Simulation summary

Crystal; Symmetry; System; measured; Theory; Remark; Result
Y5Sc3Sb8; R-3m, no. 166; neutral scandium-on-yttrium antisite (ScY) (site 2 of 3), 32-atom cell; -; HSE06 hybrid DFT; -; computed HOMO-LUMO gap 0.000 eV
Ti3Mo3Al2; R32; -; -; EAM (force field); -; "Voigt–Reuss–Hill shear modulus 57.33 GPa; Hill Young's modulus EH 152.0 GPa; C11 208.8 GPa; C12 95.20 GPa; C13 121.8 GPa; C33 218.4 GPa"
Sr4Al5Ga; Amm2; -; -; r2SCAN meta-GGA; -; K0 37 GPa
Zn2PN3; Cmc21, no. 36; nitrogen-site selenium (SeN) (next to 1 P), 1 in 18; -; HSE06 hybrid DFT; -; ΔE_sub 4.04 eV
Hf3ZrN3; R3m, no. 160; -; -; r2SCAN meta-GGA; -; "length of lattice vector a 3.205 Å; lattice constant c 31.64 Å; D_calc 11.84 g/cm^3; average nearest-neighbour interatomic distance 2.258 Å; shortest nearest-neighbor distance 2.220 Å"
SrPdZnSn2; P4/nmm; (100) surface, 6.8 Å film; -; r2SCAN meta-GGA; -; work function φ 3.87 eV
ScInMnSe3 (1 1 0) surface; Cmcm, no. 63; 11.1 Å film; -; HSE06 hybrid DFT; "not the ground state; doubtful"; computed band gap Eg 0.69 eV
Mo2Ru5; R-3m; -; -; r2SCAN+D3(BJ)-ATM+SOC; doubtful: it includes the strain energy of another functional's geometry; formation enthalpy 0.16 eV/atom
BaRhCu2 (11-20) surface; R3m, no. 160; 4.3 Å film; -; r2SCAN meta-GGA; -; work function φ 3.37 eV
Au3Cu; Pmmm, no. 47; -; Au3Cu (phase not stated): formation enthalpy -16.1 kJ/mol (298 K); r2SCAN meta-GGA; -; formation enthalpy -0.04 eV/atom
hexagonal La2O3; -; lanthanum-site europium (EuLa), 1 in 18; -; r2SCAN meta-GGA; -; ΔE_sub 1.50 eV
InSb5Se4Te5; -; neutral antimony-on-selenium antisite (SbSe) (site 1 of 4) in a sheet, 30-atom cell, from the pure elements; -; MS1; doubtful: it includes the strain energy of another functional's geometry; defect formation energy 1.06 eV
Au5In6Sb4; P1, no. 1; -; -; r2SCAN meta-GGA; -; "length of lattice vector a 4.609 Å; length of lattice vector b 8.034 Å; lattice constant c 10.88 Å"
Y3PTe2 (10-10) surface; P-3m1, no. 164; 14.3 Å film; -; SCAN+rVV10; doubtful: it includes the strain energy of another functional's geometry; surface energy per unit area 1.21 J/m2
Ba2TiO4; P21/c, no. 14; titanium-site indium (InTi), 1 in 4; -; RS-DDH; -; "computed HOMO-LUMO gap 3.075 eV; total magnetization of the cell 1 Bohr magnetons; largest single-site spin moment (m_max) 0.558 Bohr magnetons"
Ti2CSb (11-20) surface; R-3m, no. 166; 8.0 Å film; -; DFT (PBEsol); -; DOS near EF (about ±0.2 eV) 0.823 states/eV per atom
kesterite Cu2ZnGeS4; I-4; Bi substituting for Ge, 1 in 4; undoped Cu2ZnGeS4 (I-4): band gap 2.25 eV (single crystal, spectroscopic ellipsometry at room temperature); HSE06 hybrid DFT; -; "computed maximum bandgap in the neighbourhood of the Fermi energy 1.140 eV; computed HOMO-LUMO gap 0.000 eV"
Ti3Cu2AgS8; R-3m, no. 166; -; -; HSE06 hybrid DFT; -; atomic volume 18.5 Å³/atom
HgZn5Se3Te3; Cm, no. 8; neutral selenium-on-tellurium antisite (SeTe) (site 2 of 3), 36-atom cell, from the pure elements; -; HSE06 hybrid DFT; doubtful: it includes the strain energy of another functional's geometry; defect formation energy -0.49 eV
Ta5Mo; P4/mmm, no. 123; -; -; r2SCAN meta-GGA; -; atomic volume 17.6 Å³/atom
Ba3SrNb2O9; P-3m1; Re substituting for Nb, 25% Re; -; PBEsol+SOC; doubtful: the moment doesn't fit the electron count, so bands are partly filled on this k-mesh; "total magnetization of the cell 1.877 Bohr magnetons; largest single-site spin moment (m_max) 1.172 Bohr magnetons; maximum absolute local orbital moment 0.231 Bohr magnetons"
MgCdZn2O4; I-4m2; (100) surface, 11.1 Å film; -; r2SCAN meta-GGA; -; ionisation energy 4.57 eV
Fe3Pd5; P4/mmm, no. 123; -; -; HSEsol; -; "DOS near EF (about ±0.2 eV) 0.441 states/eV per atom; spin polarization near EF -55.99 %; largest single-site spin moment (m_max) 3.513 Bohr magnetons"
ScSbTe; Pnma, no. 62; -; -; DFT (PBEsol); -; Debye temperature from elastic constants 288.1 K